DFT results

PBE+D3(BJ) predicts that In3 Mg1 (space group I4/mmm, No. 139) has a formation energy of -0.05 eV per atom.
PBEsol gives Cu1 O4 Zn3 (space group P3m1, No. 156) a formation energy of -1.21 eV per atom.
PBE+D3(BJ) predicts that Bi2Sb2SeTe5 (space group Cm) has a formation energy of -0.19 eV per atom.
SevenNet-0 (machine-learned potential) predicts that Ni3 Ru1 Si8 (space group Cmmm, No. 65) has a formation energy of -0.40 eV per atom.
PBEsol predicts that Be1 Cu4 O6 (space group R3̄m, No. 166) (remark: doubtful: it includes the strain energy of another functional's geometry) has a formation energy of -0.82 eV per atom.
PBEsol predicts that TiTaAl2 (space group Pmmm) has a formation energy of -0.33 eV per atom.
PBE predicts that LaRuSi3 (space group I4mm) has a formation energy of -0.71 eV per atom.
PBE predicts that K1 Ni8 Sn3 Sr2 (space group Pnnm, No. 58) has a formation energy of -0.14 eV per atom.
PBEsol gives AuGaS2 (space group P-3m1) a formation energy of -0.15 eV per atom.
PBE+D3(BJ) predicts that ZrTaS3Te (space group P3m1) has a formation energy of -1.10 eV per atom.
RPBE predicts that Zn2SnGeO6 (space group R3) (remark: doubtful: it includes the strain energy of another functional's geometry) has a formation energy of -1.31 eV per atom.
LDA predicts that ordered Zr₀.₅Ti₀.₅O₂ (space group P3̄m1, No. 164) (remark: doubtful: it includes the strain energy of another functional's geometry) has a formation energy of -3.31 eV per atom. As measured, ZrTiO4 (orthorhombic alpha-PbO2 type, disordered, Pbcn) has a formation enthalpy of -2015 kJ/mol (powder, 298 K, oxide-melt solution calorimetry with tabulated oxide enthalpies).
PBE gives Ge1 Si1 Ta1 Ti1 (space group Pm, No. 6) (remark: doubtful: it includes the strain energy of another functional's geometry) a formation energy of -0.42 eV per atom.
PBE gives Ag2 Co3 Cu1 (space group P3m1, No. 156) a formation energy of 0.26 eV per atom.
PBE predicts that SrAu5 (space group P6/mmm) has a formation energy of -0.46 eV per atom.
PBE gives Hf1 O8 Pb1 Si2 (space group I4̄m2, No. 119) a formation energy of -2.44 eV per atom.
PET-OMAD-S (machine-learned potential) gives Hf1 Mo1 Si4 Ti2 (space group Pmm2, No. 25) (remark: doubtful: it relaxed to a cell whose proportions differ from the given one's by over 8%) a formation energy of -0.47 eV per atom.
PBEsol predicts that Bi2 Ca1 (space group Cmcm, No. 63) has a formation energy of -0.59 eV per atom.
PBEsol gives Ge1 Hf2 O8 Zr1 (space group I4̄2m, No. 121) a formation energy of -3.18 eV per atom.
PBEsol gives Cr1 F6 Fe1 Na2 (space group C2/m, No. 12) (remark: doubtful: it includes the strain energy of another functional's geometry) a formation energy of -2.27 eV per atom.
PBE gives Ge1 Li1 Ni1 (space group Pnma, No. 62) a formation energy of -0.38 eV per atom.
PBEsol gives V10Sn3Si3 (space group P-62m) a formation energy of -0.19 eV per atom.
r2SCAN gives F7 Fe1 Li4 (space group F4̄3m, No. 216) (remark: doubtful: it includes the strain energy of another functional's geometry) a formation energy of -2.92 eV per atom.
revPBE predicts that Mg1 Te3 Zn2 (space group P3m1, No. 156) (remark: doubtful: it includes the strain energy of another functional's geometry) has a formation energy of -0.60 eV per atom.